At the DFT-r2SCAN level, rhenium replacing bismuth in Bi2Ge3O9 [P63/m] (1-in-4 replacement) (remark: doubtful) shows a calculated largest energy gap near the Fermi level of 1.618 eV. At the r2SCAN+D3(BJ) level, the (001) surface of Ca2MgS3 [Immm] (11.6 Å film) shows an IP of 4.4 eV. At the DFT (LDA) level, WSSe [Pm] shows a calculated band gap of 0.9 eV. Measurements on WSSe (P3m1) find an optical gap of 1.84 eV (film, 1 layer, photoluminescence band centre). According to WC, chlorine replacing boron in AlB2-type scandium diboride (1-in-16 replacement) (remark: doubtful: it includes the strain energy of another functional's geometry) has a ΔE_sub of 2.8 eV. According to r2SCAN+rVV10, CoMnBaP2 [I-4m2] has a DOS near EF (about ±0.2 eV) of 0.539 states/eV per atom. At the WC level, BiCd2Ag3O6 (010) [C2/m] (5.1 Å slab) shows an IP of 5.2 eV. According to DFT-PBEsol, selenium replacing iodine in AuSr4N2I [R-3m] (1-in-4 replacement) (remark: doubtful: the moment doesn't fit the electron count, so bands are partly filled on this k-mesh) has a total spin magnetic moment of the cell of 0.884 Bohr magnetons and a largest local spin magnetic moment μ_spin of 0.184 Bohr magnetons. At the DFT (LDA) level, a neutral carbon-on-silicon antisite defect (site 5 of 7) in Sn2Si7C [R3m] (supercell size: 40 atoms, reference: pure elements) (remark: doubtful: it includes the strain energy of another functional's geometry) shows a formation energy E_f of 2.1 eV. At the PBEsol+DMFT level, a (001)-oriented film of CrCaO3 (≈8 Å thick, O → Se substitution at the outermost O sites) shows a largest long-lived d-shell local moment in the paramagnetic state of 2.817 Bohr magnetons and a highest instantaneous on-site magnetic moment of the d electrons of 2.994 Bohr magnetons. At the DFT (LDA) level, the (100) surface of BaAu2InSn [I-4m2] (4.6 Å film) (remark: doubtful) shows a DOS near EF (about ±0.2 eV) of 0.616 states/eV per atom. According to DFT-r2SCAN, a (11-20)-oriented film of CuScO2 (≈10 Å thick, Sc → Y substitution at the outermost Sc sites) has an IP of 3.3 eV. At the HISS level, a neutral palladium-on-chlorine antisite defect in a sheet of palladium(II) chloride (36-atom host supercell) (remark: doubtful) shows an IP of 7.3 eV. At the DFT-PBEsol level, CuNiPdLa2 (110) [P21/m] (14.1 Å slab) shows a surface energy of 1.2 J/m2. At the DFT-HSE06 level, Zn5Pd4Rh (101) [P4/mmm] (11.9 Å slab) shows a work function Φ of 4.2 eV. At the DFT-r2SCAN level, Ti6CoGa2 [P-62m] shows a formation energy from the elements of -0.4 eV/atom. At the DFT-r2SCAN level, Pd2GdO4 [I41/a] shows a DOS near EF (about ±0.4 eV) of 0.483 states/eV per atom, a spin polarization ratio near the Fermi energy of 3.63 % and a largest local spin magnetic moment μ_spin of 6.931 Bohr magnetons. According to BEEF-vdW, iridium replacing titanium in AgTi2 [I4/mmm] (1-in-18 replacement) (remark: doubtful: it includes the strain energy of another functional's geometry) has a ΔE_sub of -0.6 eV. According to DFT-HSE06, a neutral Ga vacancy in Sc4RhZnGa2 [R-3m] (32-atom cell) has a DOS near EF (about ±0.4 eV) of 0.440 states/eV per atom. At the DFT (LDA) level, Zn2Cu2Au2Pd [C2/m] shows a DOS near EF (about ±0.4 eV) of 0.298 states/eV per atom. At the PET-OMAD-S (machine-learned potential) level, ordered Pb2SnMgTe1.5S2.5 [P1] shows a compression modulus of 29 GPa. According to optB86b-vdW, Mg substituting for Ni in B2 NiAl [Pm-3m] (1 in 16) (remark: doubtful: it includes the strain energy of another functional's geometry) has a ΔE_sub of 2.1 eV. According to PET-MAD-S 1.6 (machine-learned potential), Se substituting for Te (8-fold site) in Ni6GeTe2 [I4mm] (1 in 8) has a ΔE_sub of -0.1 eV. At the r2SCAN+D4 level, a 2D form of ordered InGaSe2.5Te0.5 [Cm] (2L) (remark: doubtful) shows an IP of 6.0 eV. At the EAM (force field) level, CuAuPtTi (100) [I-4m2] (7.8 Å slab) shows a surface energy of 1.6 J/m2. According to DFT (LDA), AlCoIrV (110) [F-43m] (8.3 Å slab) has a magnetization M of 0.0 μB/atom. At the r2SCAN+D3(BJ)-ATM level, a sheet of TaOI2 shows an IP of 5.3 eV. According to DFT-PBEsol, Ru2BaO6 [Pbam] has a compression modulus of 145 GPa. According to DFT-HSE06, a neutral S vacancy (site 4 of 4) in Cd5HgS4Te2 [P1] (24-atom cell) has a mean outward displacement of first-shell atoms from the defect site of -0.066 Å and a maximum host-atom displacement Δr_max of 1.126 Å. At the DD-r2SCANH level, a neutral H interstitial in Ge2OF4 [Cc] (28-atom cell) shows a calculated energy of the lowest unoccupied state relative to the highest occupied state of 4.979 eV and a total spin magnetic moment of the cell of 1 Bohr magnetons. According to PET-OMAD-S (machine-learned potential), LiKS (100) [P4/nmm] (8.5 Å slab) has a surface energy of 0.5 J/m2. At the HSEsol level, ZrTa5Mo6 [C2/m] shows a DOS near EF (about ±0.4 eV) of 0.798 states/eV per atom. At the DFT-HSE06 level, the (010) surface of La2AlSi [P21/m] (12.2 Å film) shows a DOS near EF (about ±0.2 eV) of 0.439 states/eV per atom.